Computed values

| Compound | Space group | Case | Theory | Remark | Result | lab value |
|---|---|---|---|---|---|---|
| CdMnTe₂ | Pmmm | shear strain of +3.6% between the [010] and [100] directions | PBEsol | doubtful | density of states within about 0.4 eV of the Fermi level 0.235 states/eV per atom | - |
| ordered Si₀.₅Ge₀.₅ | R3m | -2% (112̄0) biaxial strain | HSE06 | - | theoretical smallest direct gap 1.317 eV | - |
| TaN | P6₃/mmc | -1.5% biaxial strain parallel to (112̄0), zero out-of-plane strain | r²SCAN | - | mean distance to the nearest neighbour 2.183 Å; shortest distance from N to its first shell of neighbours 2.183 Å; longest distance from N to its first shell of neighbours 2.193 Å | - |
| AuCuSn2 | P-3m1 | +1.5% uniaxial strain along [1-100], other dimensions held | LDA | doubtful: the k-mesh, or the interpolation on it, may be too coarse | density of states within about 0.2 eV of the Fermi level 0.346 states/eV per atom; mean Fermi velocity 10.84 10⁵ m/s | - |
| Sn₅C₃Ge₂ | P3m1 | - | PET-MAD-S 1.6 (machine-learned potential) | without LO-TO splitting | highest zone-center phonon 625 cm⁻¹ | - |
| HfSSe | P3m1 | -0.5% (0001) biaxial strain | PBE+D3(BJ) | - | lowest optical phonon at the zone centre (negative if imaginary) 108.1 cm⁻¹ | - |
| Ru₂Co | C2/c | - | PBE | - | density of states within about 0.2 eV of the Fermi level 1.051 states/eV per atom | - |
| MgZnSiO₄ | C2/m | -3% [010] uniaxial strain | r²SCAN | doubtful | hole mass (harmonic mean over directions) 1.571 m_e | - |
| ReO3-type WO₃ | - | - | PBE | - | formation energy -2.13 eV per atom | formation enthalpy -843 kJ/mol (ReO3 type) |
| Sr₂MgReS₆ | Fm3̄m | starting from the I4/mmm structure | r²SCAN | - | density of states within about 0.2 eV of the Fermi level 0.604 states/eV per atom; energy relative to the Fm-3m structure 0.00 meV/atom | - |
| SrPbTi₂O₆ | I4mm | - | PBE | - | volume 13.1 Å³ per atom | - |
| ordered Cd₀.₂₅Zn₀.₇₅O | P4mm | - | PBE+D3(BJ) | - | density of states within about 0.2 eV of the Fermi level 0.070 states/eV per atom | - |
| SrSe | Fm3̄m | shear strain of +2.4% between the [001] and [110] directions | r²SCAN | - | theoretical smallest direct gap 3.215 eV | unstrained SrSe (Fm-3m): smallest direct gap 4.47 eV (single crystal, optical spectra) |
| AuPAsI | Pmm2 | - | PBEsol+SOC | doubtful: it includes the strain energy of another functional's geometry | formation energy 0.28 eV per atom | - |
| rutile TiO2 | P42/mnm | - | revTPSS | - | theoretical smallest direct gap 2.008 eV | smallest direct gap 3.2 eV (rutile) |
| AuCu3-type YIn₃ | - | - | PET-OMAD-S (machine-learned potential) | - | bulk modulus 60 GPa | - |
| K2CaNiF6 | P4/mmm | - | r²SCAN | - | largest spin moment on one atom 1.750 μB | - |
| ilmenite-type ZnGeO₃ | - | - | LDA | - | hole mass (harmonic mean over directions) 2.563 m_e | - |
| ordered InP₀.₂₅As₀.₇₅ | R3m | - | r²SCAN | - | formation energy -0.38 eV per atom | - |
| ScAlO₃ | I4/mcm | at a pressure of 4 GPa | PBEsol | - | theoretical band gap 2.71 eV | - |
| La₂BiAlO₆ | P4/mmm | at a pressure of 3 GPa | MACE-MPA-0 (machine-learned potential) | - | volume 13.9 Å³ per atom | - |
| NbV₃C₄ | Pm3̄m | - | r²SCAN | - | density of states at the Fermi level 0.536 states/eV per atom; shear modulus (Hill average) 222.4 GPa; Young's modulus (Hill average) 539.2 GPa; elastic constant C11 659.9 GPa; elastic constant C12 138.7 GPa; elastic constant C44 200.0 GPa | - |
| SrAl₂HfO₆ | Imm2 | - | SevenNet-0+D3(BJ) (machine-learned potential) | - | lowest optical phonon at the zone centre (negative if imaginary) -187.5 cm⁻¹ | - |
| AuPSn2O6 | Pmm2 | - | PBE | doubtful: the gap is so narrow that the bands may be inverted | electron effective mass 0.68 electron masses | - |